Simulation summary

Formula; Symmetry; Case; Method; Remark; Result; measured
trigonal AlGaAs2; P3m1; neutral V_Ga defect (site 1 of 3), supercell size: 48 atoms, reference: pure elements; PBEsol; doubtful; defect formation energy 3.22 eV; -
Zn2SiO4 phase II; -; Pt_Si defect, 1/4 substitution; r²SCAN0; -; "calculated widest gap near the Fermi level 3.438 eV; calculated gap between filled and empty levels 3.438 eV; net spin moment of the cell 2 μB; largest spin moment on one atom 0.987 μB"; undoped Zn2SiO4 (willemite, R-3): band gap = 5.4 eV
eta-Cu2Ti4O; -; Hf_Ti defect (6-fold site), 1/16 substitution; AM05; -; "density of states within about 0.4 eV of the Fermi level 0.953 states/eV per atom; net spin moment of the cell 0.003 μB; largest spin moment on one atom 0.000 μB"; -
cubic CdPb3S4; Pm-3m; -; r2SCAN; -; "density 7.112 g/cm³; mean distance to the nearest neighbour 2.930 Å; lattice constant a 5.861 Å; mean distance from Pb to its 6 nearest neighbours 2.930 Å"; -
BaCrO4; Cmcm; -; PBEsol; without LO-TO splitting; top optical phonon 932 cm⁻¹; -
monoclinic Ga2IrSc; P21/m; -; r²SCAN+SOC; -; density of states within about 0.4 eV of the Fermi level 0.514 states/eV per atom; -
orthorhombic Sc3YSb4; Cmmm; Ca_Sc defect (site 1 of 2), 1/12 substitution; PBEsol; -; substitution energy 0.57 eV; -
TaN; P-62m; -; r2SCAN; -; volume 11.4 Å³ per atom; volume = 11.34 Å³/atom (diffraction)
Pb3TeSeBr2; P-1; -; optPBE-vdW; doubtful: it includes the strain energy of another functional's geometry; energy of mixing from Pb3Te2Br2 and Pb3Se2Br2 in the C2/m structure 8.137 meV/atom; -
rhombohedral GeP; R-3m; isolated sheet, 1 ML; PET-OMat-S (machine-learned potential); doubtful: it includes the strain energy of another functional's geometry; energy of formation 0.00 eV per atom; -
tetragonal GaAgS2; -; Fe_Ga defect, 1/8 substitution; PET-OMat-S (machine-learned potential); -; substitution energy 1.24 eV; -
rhombohedral Au2Co3Ta2 (0001) surface; R-3m; 13.3 Å thick film; PBEsol+SOC; -; "density of states within about 0.2 eV of the Fermi level 0.871 states/eV per atom; largest spin moment on one atom 0.920 μB; largest orbital moment on one atom, in size 0.073 μB"; -
trigonal Cu2SrGeS4; P3221; -; HSE06; -; "calculated widest gap near the Fermi level 2.423 eV; calculated gap between filled and empty levels 2.423 eV"; Cu2SrGeS4 (trigonal): band gap = 2.8 eV
tetragonal Pt7MnGe2; I4/mmm; -; r2SCAN; -; "density of states within about 0.2 eV of the Fermi level 0.462 states/eV per atom; spin polarisation near the Fermi level -4.86 %; largest spin moment on one atom 4.236 μB"; -
tetragonal AlPd5Ta; P4/mmm; neutral V_Al defect, supercell size: 28 atoms, reference: pure elements; PBEsol; -; defect formation energy 2.56 eV; -
Ca2SiO4; C2/c; (001) surface, 8.9 Å film; PBEsol; -; surface energy 0.72 J/m²; -
Sc4AuSeS2; P2/m; neutral Se vacancy, 32-atom cell; mBEEF; -; density of states within about 0.4 eV of the Fermi level 0.569 states/eV per atom; -
MAX-phase GaTi2C; -; Tl_Ga defect, 1/8 substitution; r²SCAN+SOC; -; density of states within about 0.4 eV of the Fermi level 0.357 states/eV per atom; -
monoclinic TaSi2C3; Cm; -; HSE06; -; density of states within about 0.4 eV of the Fermi level 0.203 states/eV per atom; -
orthorhombic GaPdSc (001) surface; Pnma; 11.2 Å thick film; r²SCAN+SOC; -; work function 4.48 eV; -
hexagonal AlHf3N2; P63/mmc; -; r²SCAN+D3(BJ)-ATM; -; density of states within about 0.4 eV of the Fermi level 0.336 states/eV per atom; -
rhombohedral AlAg2NaF6; R-3; neutral H_i defect, periodic cell with 30 atoms; PBEsol; -; "net spin moment of the cell 0.998 μB; largest spin moment on one atom 0.187 μB"; -
hexagonal V6HfP4; P-6m2; neutral vanadium antisite on the P site (9-fold site), supercell size: 33 atoms, reference: pure elements; PBEsol; -; defect formation energy 4.55 eV; -
cubic InAuSb; F-43m; -; WC; -; energy of formation -0.01 eV per atom; -